Computed values

Calculations on the (100) facet of Sc₂Pd₂Ga (space group Immm) (8.5 Å thick film) with DFT (PBEsol) yield a density of states within about 0.2 eV of the Fermi level of 0.763 states/eV per atom.

With hybrid DFT (HSE06), we obtain for RuRhPt₂Al₄ (space group P4mm) a calculated band gap of 0.00 eV.

Calculations on a C-for-P substitution in Hg₂PCl₂ (space group C2/m) (on 1 of 6 sublattice sites) with DFT (PBEsol) yield a calculated widest gap near the Fermi level of 1.637 eV and a calculated gap between filled and empty levels of 0.000 eV.

With WC, we obtain for the (110) facet of CdZnO₂ (space group Cmc2₁) (9.1 Å thick film) (remark: doubtful: it includes the strain energy of another functional's geometry) a surface energy of 1.17 J/m².

With r²SCAN+D3(BJ), we obtain for a neutral In vacancy (site 3 of 3) in In3GaAl3P7 (space group Cm) (42-atom cell) a calculated widest gap near the Fermi level of 0.939 eV and a calculated gap between filled and empty levels of 0.000 eV.

With r²SCAN+D3(BJ), we obtain for a neutral Mo interstitial in WMoS₃Se (space group Cm) (36 atoms per supercell, pure elements as reference) a formation energy of 3.68 eV.

With optPBE-vdW, we obtain for a neutral Ca interstitial in BaCaCu₂Si₂ (space group P3̄m1) (24 atoms per supercell, pure elements as reference) (remark: doubtful: it includes the strain energy of another functional's geometry) a formation energy of 2.86 eV.

Calculations on the (001) facet of Zr₂AuC (space group Cmcm) (9.3 Å thick film) with r²SCAN+SOC (remark: doubtful: it includes the strain energy of another functional's geometry) yield a surface energy of 1.71 J/m².

Calculations on a two-dimensional crystal of ZrSnS₄ (space group C2/c) (1L nanosheet) with HSE06+D3 yield a mean distance to the nearest neighbour of 2.525 Å, a height between the outermost atoms of 2.920 Å, a lattice constant a of 6.331 Å and a lattice constant b of 7.375 Å.

With DFT (PBEsol), we obtain for Nb₃TiC₂Ge₂ (space group P3m1) an elastic constant C33 of 278.8 GPa, an elastic constant C44 of 157.9 GPa, a Poisson's ratio (Hill average) of 0.298, a longitudinal speed of sound in a polycrystal of 6.497 km/s, a transverse speed of sound in a polycrystal of 3.485 km/s and an elastic Debye temperature of 483.2 K.

Calculations on Nb4CrFeB4 (space group P4/m) with DFT (PBEsol) yield a volume of 11.1 Å³ per atom.

With PET-OMat-S (machine-learned potential), we obtain for CoCu₆ (space group R3̄m) a shear modulus (Hill average) of 54.31 GPa, a Young's modulus (Hill average) of 145.4 GPa, an elastic constant C11 of 247.9 GPa, an elastic constant C12 of 115.8 GPa, an elastic constant C13 of 91.18 GPa and an elastic constant C33 of 257.0 GPa.

Calculations on the (100) facet of Ta₄Cr (space group I4/m) (3.6 Å thick film) with r²SCAN+rVV10 yield a net magnetic moment of 0.69 μB per atom.

With DFT (r2SCAN), we obtain for Nb2Pt2Ag5Pd3 (space group Cm) a formation energy of -0.15 eV per atom.

In experiments on SiO2 (amorphous), the mean surface energy is 0.259 J/m² (296 K, heat of solution). Calculations on the (110) facet of stishovite (silicon(IV) oxide) (8.9 Å thick film) with DFT (PBEsol) yield a surface energy of 1.44 J/m².

Calculations on Mg₇AgSi₄ (space group Cm) (dopants on mutually distant sites) with WC yield a density of states within about 0.4 eV of the Fermi level of 0.276 states/eV per atom.

Calculations on V₈Au₂AlSiB₄ (space group Imm2) with hybrid DFT (HSE06) yield a calculated band gap of 0.00 eV.

With hybrid DFT (HSE06), we obtain for Fr₄K₂I₅Cl (space group P3̄m1) a volume of 53.7 Å³ per atom.

Calculations on BaFeRhP₂ (space group I4̄m2) with hybrid DFT (HSE06) yield a calculated band gap of 0.00 eV.

With hybrid DFT (HSE06), we obtain for CdCu₅As₂S₆Se₂ (space group P1) (middle dopant pair) (remark: doubtful: it includes the strain energy of another functional's geometry) an interaction energy of the pair (negative for attraction) of -0.206 eV.

With DFT (PBEsol), we obtain for the (10-11) surface of Nb7Ir6 (space group R-3m) (4.5 Å film) a density of states within about 0.2 eV of the Fermi level of 1.449 states/eV per atom.

As measured, GaAl2N3 (alloy, P63mc) has a band gap of 4.87 eV (film, optical transmittance and reflectance). With DFT (PBEsol), we obtain for the (010) facet of GaAl₂N₃ (space group Cc) (14.1 Å thick film) a calculated smallest direct gap of 2.445 eV.

With SevenNet-0+D3(BJ) (machine-learned potential), we obtain for Ba3SrZn3F14 (space group P31m) an energy of mixing from Sr4Zn3F14 and Ba4Zn3F14 in the P-62m structure of -9.366 meV/atom.

With HSEsol, we obtain for the (112̄0) facet of V₂IrC (space group R3m) (4.2 Å thick film) a calculated band gap of 0.00 eV.